Computed values

We ran GGA-PBEsol on K₃RbSnGeAs₄ (P1, No. 1) (remark: doubtful) and found that its mean electronic relative permittivity is 7.140 and its long-wavelength refractive index (mean over directions) is 2.672.
When MnRh₂Al₃ (P4/mmm, No. 123) is calculated with MACE-MPA-0 (machine-learned potential), the energy of formation is -0.81 eV per atom.
When NiAu₂Zn (I4̄m2, No. 119) is calculated with MACE-MPA-0 (machine-learned potential) (remark: without LO-TO splitting), the top optical phonon is 157 cm⁻¹.
When ordered Mo₀.₃₇₅W₀.₆₂₅ (Pmm2, No. 25) is calculated with GGA-PBEsol, the elastic Debye temperature is 379.0 K.
We ran r²SCAN on NbMn (Pm3̄m, No. 221) and found that its volume is 14.2 Å³ per atom.
Experiment gives unstrained MnB (Pnma) a saturation moment per atom of 0.96 μB (extrapolated to 0 K). We ran GGA-PBEsol on FeB-type MnB (-1% equibiaxial strain in (100)) and found that its net moment is 0.86 μB per atom.
We ran LDA on Ag₃CuAl₄ (P4/mmm, No. 123) and found that its density of states within about 0.2 eV of the Fermi level is 0.365 states/eV per atom.
When BaSeI (Immm, No. 71) (at the lattice parameters of BaTeI) is calculated with GGA-PBEsol, the lowest optical phonon at the zone centre (negative if imaginary) is 36.79 cm⁻¹, the mean electronic relative permittivity is 4.150 and the long-wavelength refractive index (mean over directions) is 2.037.
When HfPdAgCd (F-43m) is calculated with HSE, the volume is 18.1 Å³ per atom.
We ran GGA-PBEsol on linzhiite (FeSi₂) (-2.4% equibiaxial strain in (001)) and found that its density of states within about 0.2 eV of the Fermi level is 0.366 states/eV per atom, its mean Fermi velocity is 2.798 10⁵ m/s, its energy relative to the unstrained cell is 18.90 meV/atom and its mean in-plane stress, positive in tension is -10.76 GPa.
We ran GGA-PBEsol on Pb₃GeO₆ (R3̄, No. 148) and found that its mean electron mass is 1.54 electron masses.
We ran GGA-PBEsol on Mg3Ir2RhSi3 (P-62m) and found that its elastic constant C33 is 151.7 GPa, its elastic constant C44 is 82.27 GPa, its Poisson's ratio (Hill average) is 0.314, its longitudinal speed of sound in a polycrystal is 5.363 km/s, its transverse speed of sound in a polycrystal is 2.794 km/s and its elastic Debye temperature is 381.2 K.
In experiments on Sr2MgB2O6 (C2/m), the optical gap is 7.21 eV (single crystal, UV cut-off edge in transmission). We ran HSE on Sr₂MgB₂O₆ (C2/m, No. 12) and found that its computed smallest direct gap is 6.568 eV.
We ran vdW-DF3-opt1 on PtSeTe (C2/m, No. 12) (sheared by +1.5% between the [010] and [001] axes) and found that its density of states within about 0.2 eV of the Fermi level is 0.382 states/eV per atom.
Measurements on LaGa2 (P6/mmm) find a volume of 23.71 Å³/atom (diffraction). We ran r²SCAN+SOC on LaGa2 (Fd-3m) and found that its volume is 21.6 Å³ per atom.
When La₄Au₂Zn₅Ag (Fmm2, No. 42) is calculated with HSE (remark: doubtful: the cell and its end members may not have kept one structure), the energy of mixing from La2AuAg3 and La2AuZn3 in the Pmm2 structure is -6.237 meV/atom.